{"formula": "Ta3Hg", "sg": "Pm-3m", "xc": "r2SCAN", "remark": "doubtful: the cell is unstable against strain in DFT", "c11 [GPa]": 135.5, "c12 [GPa]": 218.1, "c44 [GPa]": 65.25}
{"formula": "PdS2", "sg": "Pa-3, #205", "case": "using the PdSe2 cell parameters", "xc": "PET-OMat-S (machine-learned potential)", "c11 [GPa]": -6.19, "c12 [GPa]": 51.34, "c44 [GPa]": 24.54}
{"formula": "ordered Zn0.5Cd0.5", "sg": "Pm-3m, #221", "case": "under an applied pressure of 1 GPa", "xc": "CHGNet 0.3.0 (machine-learned potential)", "c11 [GPa]": 79.47, "c12 [GPa]": 79.37, "c44 [GPa]": 0.87}
{"formula": "fcc Co", "xc": "PBEsol", "remark": "doubtful", "c11 [GPa]": 326.5, "observed": "C11 = 225 GPa (298 K)"}
{"formula": "Ta", "sg": "Fm-3m", "xc": "PBE", "remark": "doubtful: the cell is unstable against strain in DFT", "c11 [GPa]": 100.7, "c12 [GPa]": 223.4, "c44 [GPa]": 55.83}
{"formula": "La2GeBr2", "sg": "R-3m, #166", "case": "using the La2GeI2 cell parameters", "xc": "r2SCAN+D3(BJ)", "c11 [GPa]": 54.57, "c12 [GPa]": 10.24, "c13 [GPa]": -1.69, "c33 [GPa]": 1.42, "c44 [GPa]": -7.63}
{"formula": "CoNiSn2", "sg": "Pmm2, #25", "xc": "MACE-MPA-0 (machine-learned potential)", "remark": "doubtful: it relaxed to a cell whose proportions differ from the given one's by over 8%", "c11 [GPa]": 124.6, "c12 [GPa]": 113.2, "c13 [GPa]": 72.13, "c33 [GPa]": 251.3, "c44 [GPa]": -9.26}
{"formula": "Ag3HBr2", "sg": "P-3m1, #164", "xc": "PBE", "remark": "doubtful: the cell is unstable against strain in DFT", "c11 [GPa]": 41.72, "c12 [GPa]": 53.77, "c13 [GPa]": 43.41, "c33 [GPa]": 86.56, "c44 [GPa]": 12.62}
{"formula": "EuZnTe2", "sg": "R-3m, #166", "xc": "MACE-MPA-0 (machine-learned potential)", "c11 [GPa]": 41.29, "c12 [GPa]": 46.13, "c13 [GPa]": 31.21, "c33 [GPa]": 79.63, "c44 [GPa]": 4.23}
{"formula": "CdSnO2", "sg": "I4mm, #107", "case": "using the MgSnO2 cell parameters", "xc": "PBE+D3(BJ)", "c11 [GPa]": 110.6, "c12 [GPa]": 133.6, "c13 [GPa]": 101.2, "c33 [GPa]": 220.5, "c44 [GPa]": 6.08}
{"formula": "AuTa", "sg": "P4/mmm", "case": "on the lattice of AuCu", "xc": "EAM (force field)", "c11 [GPa]": 460.6, "c12 [GPa]": 252.6, "c13 [GPa]": 432.3, "c33 [GPa]": 485.9, "c44 [GPa]": 166.4}
{"formula": "SbGa3AlP5", "sg": "R3m", "xc": "PET-MAD-S 1.6 (machine-learned potential)", "c11 [GPa]": 115.2, "c12 [GPa]": 57.79, "c13 [GPa]": 30.65, "c33 [GPa]": 123.9, "c44 [GPa]": -87.50}
{"formula": "Li2TaNbSe6", "sg": "R3, #146", "xc": "MACE-MPA-0 (machine-learned potential)", "c11 [GPa]": 13.57, "c12 [GPa]": 16.86, "c13 [GPa]": 14.71, "c33 [GPa]": 41.74, "c44 [GPa]": -17.59}
{"formula": "B2 NiZn", "xc": "PBEsol", "remark": "doubtful", "c11 [GPa]": 164.5}
{"formula": "NaCsGeF6", "sg": "F-43m, #216", "xc": "PBEsol", "c11 [GPa]": 38.92, "c12 [GPa]": 24.73}
{"formula": "NaICl2", "sg": "R-3m, #166", "xc": "LDA", "remark": "doubtful: the cell is unstable against strain in DFT", "c11 [GPa]": 17.90, "c12 [GPa]": 30.89, "c13 [GPa]": 7.55, "c33 [GPa]": 30.54, "c44 [GPa]": 10.37}
{"formula": "AlAgO3", "sg": "Pm-3m, #221", "xc": "MACE-MPA-0 (machine-learned potential)", "c11 [GPa]": 241.9, "c12 [GPa]": 111.8, "c44 [GPa]": -3.84}
{"formula": "LaLuO3", "sg": "P3m1, #156", "xc": "SevenNet-l3i5 (machine-learned potential)", "remark": "doubtful: the cell is unstable against strain in DFT", "c11 [GPa]": 191.5, "c12 [GPa]": 141.0, "c13 [GPa]": 75.83, "c33 [GPa]": 139.8, "c44 [GPa]": 56.04}
{"formula": "La2Ag2Hf3O10", "sg": "I4/mmm", "xc": "MACE-MPA-0+D3(BJ) (machine-learned potential)", "c11 [GPa]": 269.9, "c12 [GPa]": 48.83, "c13 [GPa]": 77.04, "c33 [GPa]": 150.4, "c44 [GPa]": -18.12}
{"formula": "NaRhPtBi", "sg": "F-43m, #216", "xc": "MACE-MPA-0 (machine-learned potential)", "c11 [GPa]": 92.28, "c12 [GPa]": 99.77, "c44 [GPa]": 50.55}
{"formula": "AlBNSb", "sg": "P-6m2, #187", "case": "using the AlBNAs cell parameters", "xc": "rVV10", "remark": "doubtful: it relaxed to a cell whose proportions differ from the given one's by over 8%", "c11 [GPa]": 471.9, "c12 [GPa]": 297.1, "c13 [GPa]": 20.71, "c33 [GPa]": 27.17, "c44 [GPa]": -8.81}
{"formula": "RbAuTe2", "sg": "P63/mmc", "xc": "MACE-MPA-0 (machine-learned potential)", "c11 [GPa]": 31.65, "c12 [GPa]": 34.84, "c13 [GPa]": 22.55, "c33 [GPa]": 55.77, "c44 [GPa]": 6.27}
{"formula": "NaAgSe", "sg": "P4/nmm", "xc": "r2SCAN", "c11 [GPa]": 62.22, "c12 [GPa]": 25.29, "c13 [GPa]": 31.94, "c33 [GPa]": 60.74, "c44 [GPa]": -37.90}
{"formula": "PtNiSi", "sg": "F-43m", "xc": "LDA", "remark": "doubtful: the cell is unstable against strain in DFT", "c11 [GPa]": 223.1, "c12 [GPa]": 204.1, "c44 [GPa]": -28.88}
{"formula": "HfZr2NbO8", "sg": "I-4, #82", "xc": "MACE-MPA-0 (machine-learned potential)", "c11 [GPa]": 387.3, "c12 [GPa]": 132.9, "c13 [GPa]": 98.06, "c33 [GPa]": 322.5, "c44 [GPa]": 11.99}
{"formula": "ScY2O4Cl", "sg": "P4/mmm", "xc": "SevenNet-0 (machine-learned potential)", "c11 [GPa]": 166.0, "c12 [GPa]": 67.14, "c13 [GPa]": 14.65, "c33 [GPa]": 101.0, "c44 [GPa]": -17.75}
{"formula": "Sn6Si5C", "sg": "P3m1, #156", "xc": "PET-MAD-S 1.6 (machine-learned potential)", "c11 [GPa]": -429.1, "c12 [GPa]": 550.8, "c13 [GPa]": 37.54, "c33 [GPa]": 132.6, "c44 [GPa]": -32.25}
{"formula": "CaZrPd6B", "sg": "P4mm", "xc": "PET-OMat-S (machine-learned potential)", "c11 [GPa]": 190.6, "c12 [GPa]": 99.37, "c13 [GPa]": 122.0, "c33 [GPa]": 167.1, "c44 [GPa]": -4.26}
{"formula": "Ba2BiTaO6", "sg": "R-3", "xc": "PBE", "remark": "doubtful: the cell is unstable against strain in DFT", "c11 [GPa]": 112.0, "c12 [GPa]": 185.8, "c13 [GPa]": 85.03, "c33 [GPa]": 173.1, "c44 [GPa]": -63.15}
{"formula": "NiCu2Al", "sg": "F-43m, #216", "xc": "PBE", "c11 [GPa]": 151.3, "c12 [GPa]": 145.9, "c44 [GPa]": 109.4, "isotropic Poisson ratio (VRH)": 0.385}
{"formula": "B1 LaBi", "xc": "PET-OMAD-S (machine-learned potential)", "c11 [GPa]": 110.6, "c12 [GPa]": 23.86, "c44 [GPa]": -3.62}
{"formula": "Pt", "xc": "GFN1-xTB (tight binding)", "c11 [GPa]": 198.7, "c12 [GPa]": 187.7, "c44 [GPa]": -14.58, "observed": "C11 = 346.7 GPa (single crystal, 300 K), C12 = 250 GPa (single crystal), C44 = 76.5 GPa (fcc)"}